DFT results

AM05 gives InAg2Sb in P4/mmm a density of states within about 0.2 eV of the Fermi energy of 0.460 states/eV per atom and a Fermi-surface average of v<sub>F</sub> of 8.775 10⁵ m/s.
PET-OMat-S (machine-learned potential) gives Zr4HfTaMo2C8 in C2/m (-1% biaxial strain in the (001) plane) a volume of 12 Å³/atom.
HSE06 gives Li<sub>2</sub>CdSiS<sub>4</sub> in I-42m a calculated E<sub>g</sub>^dir of 3.969 eV. Experiment gives Li2CdSiS4 (orthorhombic, Pmn21) a band gap of 3.76 eV.
PET-OMAD-S (machine-learned potential) gives CsAgCdS2 in P2/c (remark: without LO-TO splitting) a highest-frequency Γ mode without LO–TO splitting of 328 cm-1.
r2SCAN+D3(BJ) gives SnPt<sub>2</sub>S<sub>2</sub>Se<sub>4</sub> in P3m1 (+2.4% uniaxial strain parallel to [1-100]) (remark: doubtful: the average over energy may be far from the value at the Fermi level itself, and can even change the other way) a density of states within about 0.2 eV of the Fermi energy of 0.098 states/eV per atom.
GLLB-SC predicts that CsNaOsO4 in I-4 (+2% uniaxial strain along [001]) has a calculated E<sub>g</sub>^dir of 2.216 eV.
HSE06+D3 gives Ga<sub>7</sub>AlS<sub>8</sub> in P3m1 a volume of 22 Å³/atom.
GW (G₀W₀@HSE06) gives AgBC<sub>4</sub>N<sub>4</sub> in P-43m a calculated E<sub>g</sub>^dir of 8.201 eV and a median of the optical transition energies of 12.77 eV.
rVV10 predicts that C<sub>4</sub>H<sub>8</sub>N<sub>10</sub>O<sub>8</sub> in P-1 (biaxial ε<sub>∥</sub> = +1.5%, (001) plane) (remark: doubtful) has an effective mass of electrons of 4.90 mₑ.
PBEsol predicts that IrCu4Ag in P3m1 (+3% uniaxial strain along [11-20]) has an E(ε) − E(0) of 4.953 meV per atom and an applied uniaxial stress (σ > 0 for tension) of 4.216 GPa.
CHGNet 0.3.0 (machine-learned potential) predicts that Sr2CuWO6 in I4/m (-1.5% biaxial strain in the (100) plane) has a volume of 13 Å³/atom. In experiments on unstrained Sr2CuWO6 (I4/m), the volume is 12.40 Å³/atom (diffraction).
LDA gives Zr<sub>2</sub>IrCo<sub>3</sub>Si<sub>4</sub> in P-4m2 a density of states within about 0.2 eV of the Fermi energy of 0.534 states/eV per atom.
r2SCAN gives SrCa<sub>2</sub>Te<sub>3</sub> in P-3m1 a calculated band-gap energy of 2.0 eV.
SevenNet-l3i5+D3(BJ) (machine-learned potential) gives In<sub>2</sub>Al<sub>3</sub>P<sub>5</sub> in R3m (biaxial ε<sub>∥</sub> = +0.75%, (10-10) plane) a volume of 22 Å³/atom.
PBEsol gives Mg<sub>2</sub>GdPt<sub>9</sub> in R-3m a net magnetization of 0.6 μ_B/atom.
MACE-MPA-0 (machine-learned potential) gives CdZnGeSe<sub>4</sub> in I-4 (biaxial ε<sub>∥</sub> = -4.5%, (001) plane) a volume of 26 Å³/atom.